formula  symmetry  case  lab value  method  remark  volume [Å^3/atom]
BaLa2Ir  R-3m  -0.5% biaxial strain in the (0001) plane  -  vdW-DF-cx  -  36.5
simple cubic Bi  -  -  Bi (R-3m): volume 35.07 Å³/atom (78 K, diffraction)  rSCAN  -  34.8
In2Ga2N2AsSb  C2  -  -  DFT (PBEsol)  -  19.5
ordered In₀.₅Ga₀.₅P₀.₂₅As₀.₇₅  F4̄3m  -  -  SCAN0  -  24.3
ZrSiC₂  P3m1  +1.5% biaxial strain parallel to (0001)  -  MACE-MPA-0 (machine-learned potential)  -  13.7
Mn4AuC2As  P-6m2  -  -  r2SCAN meta-GGA  -  11.8
Hf₂AlSi₂  Immm  -  -  r2SCAN meta-GGA  -  16.5
Zr₇AlN₂  Fm3̄m  -  -  r2SCAN meta-GGA  -  18.4
AgNi₂IO₆  R3  -  -  PBE0  not the ground state  11.6
Rb3CoH6  Fm-3m  at 3 GPa  -  DFT (PBEsol)  -  13.6
Co2RhAl4  R-3m  -  -  HSE06 hybrid DFT  -  13.1
Fe2CoPd9  P4/mmm  -  -  PET-OMat-S (machine-learned potential)  -  14.6